First-principles data

Q: What does DFT-PBE give for cubic Li<sub>2</sub>AuIn (No. 216) (at 5 GPa) (remark: without LO-TO splitting)?
A: The highest-frequency Γ mode without LO–TO splitting is 404 1/cm.

Task: estimate the DFT-PBE result for WVO4 (P21/c) (+1.6% biaxial strain in the (010) plane, other dimensions held).
Answer: mean distance to the closest neighbouring atom 1.977 Å, minimum first-shell distance around W 1.948 Å and distance from tungsten to the furthest atom in its first coordination sphere 2.010 Å

Task: estimate the DFT-PBE result for tetragonal Ga<sub>2</sub>AsBi (No. 115) (in the unit cell of Ga<sub>2</sub>AsSb).
Answer: mean distance to the closest neighbouring atom 2.553 Å and average of the 4 shortest interatomic distances from the Bi site 2.684 Å

Task: estimate the DFT-PBE result for monoclinic LiAgMn<sub>2</sub>O<sub>4</sub> (No. 10).
Answer: average of the 6 shortest interatomic distances from the Mn site 2.156 Å

Task: estimate the HSE03 result for SnC (P63mc) (+3% uniaxial strain along [1-100]).
Answer: calculated smallest direct gap 1.379 eV

Q: What does DFT-PBE give for ordered Ba0.5Sr0.5HfO3 (No. 38)?
A: The electron band mass is 0.58 mₑ.

Task: estimate the DFT-PBE result for ordered In0.1Ga0.1Al0.8Sb (No. 8).
Answer: ρ<sub>calc</sub> 4.362 g/cm³, mean distance to the closest neighbouring atom 2.702 Å, lattice constant a 23.02 Å, unit cell dimension b 4.443 Å, cell parameter along the c axis 12.51 Å and lattice angle β of the conventional cell 105.8 deg

Q: What does DFT (LDA) give for tetragonal Mn<sub>2</sub>AuZn (No. 123)?
A: The formation enthalpy is 0.19 eV/atom.

Task: estimate the DFT-PBE result for rocksalt TlBr (uniaxial strain ε = +1.2% along [001]).
Answer: cell volume per atom 39.1 A^3/atom
Experiment gives unstrained TlBr (Pm-3m) a volume of 31.52 Å³/atom (diffraction).

Task: estimate the DFT-PBE result for Ba4FeNiO8 (Pc).
Answer: lattice constant a 6.124 Å, unit cell dimension b 7.709 Å, cell parameter along the c axis 11.52 Å, ρ<sub>calc</sub> 5.479 g/cm³, mean distance to the closest neighbouring atom 2.040 Å and lattice angle β of the conventional cell 118.0 deg

Task: estimate the DFT-PBE result for monoclinic In<sub>3</sub>Ga<sub>3</sub>Al<sub>2</sub>N<sub>8</sub> (No. 8) ((100) in-plane biaxial strain of -3%).
Answer: cell volume per atom 12.4 A^3/atom

Task: estimate the CHGNet 0.3.0+D3(BJ) (machine-learned potential) result for W3MoSe8 (Pmm2) (+2% biaxial strain in the (010) plane).
Answer: cell volume per atom 20.5 A^3/atom

Task: estimate the GFN1-xTB (tight binding) result for monoclinic ordered InP<sub>0.75</sub>As<sub>0.25</sub> (No. 8) ((010) in-plane biaxial strain of +0.5%).
Answer: energy relative to the unstrained structure 0.403 meV/atom and direction-averaged in-plane stress σ<sub>ip</sub> (positive for tension) 0.495 GPa

Task: estimate the DFT (LDA) result for tetragonal Hf<sub>3</sub>NbO<sub>8</sub> (No. 115).
Answer: cell volume per atom 10.4 A^3/atom

Q: What does PET-OMat-S (machine-learned potential) give for AlB3N2As2 (R3m)?
A: The frequency of the lowest Γ-point optical mode (negative values denote imaginary frequencies) is -50.02 1/cm.

Q: What does PW91 give for orthorhombic YScAlN<sub>3</sub> (No. 44) (remark: doubtful)?
A: The electron band mass is 0.30 mₑ.